Simulation summary

Crystal, Space group, System, Functional, Result, observed
Co2GaGe2, P-3m1, -, r²SCAN, V/N 13 Å^3/atom, -
Tl2MgF4, I4/mmm, -, G0W0 with spin-orbit coupling, computed energy band gap 5.9 eV, -
LiAg2F6, "Pc, No. 7", -, r²SCAN, computed energy band gap 0.2 eV, -
KMoF4, "Immm, No. 71", -, PBE, V/N 17 Å^3/atom, -
HgCdS2, "P-4m2, No. 115", -, r²SCAN, ρ 6.09 g/cm3; E_coh 2.37 eV atom⁻¹, -
CsBO2, "R-3c, No. 167", -, r²SCAN, magnetic moment 0.0 μ_B/atom, -
La2PI2, "P-3m1, No. 164", -, r²SCAN+rVV10, formation energy -1.8 eV atom⁻¹, -
B2 NiGa, "Pm-3m, No. 221", compare: structure, BEEF-vdW, formation energy calculated with the BEEF-vdW functional -0.330 eV atom⁻¹; BEEF-vdW ensemble standard deviation of the formation energy 0.131 eV atom⁻¹; ensemble standard deviation of the energy relative to the lower-energy structure reported in its trial 30 meV atom⁻¹; fraction of the ensemble placing it below the lower-energy structure in its trial report 10 %, "formation enthalpy -89.7 kJ/mol (give or take 0.02, by high-temperature direct synthesis calorimetry)"
RbNi2O4, "P2_1/m, No. 11", -, r²SCAN, magnetic moment 0.1 μ_B/atom, -
Li2VBr2Cl2, Cmmm, -, r²SCAN, formation energy -1.7 eV atom⁻¹, -
NdRu2BeGa2, "P4/mmm, No. 123", -, PBE, ρ 8.04 g/cm3; energy above the convex hull of competing phases 0 meV atom⁻¹; total density of states (TDOS) at E_F 0.40 per eV per atom, -
NaCuCo2O4, "P6_3/mmc, No. 194", -, r²SCAN, formation energy -1.3 eV atom⁻¹, -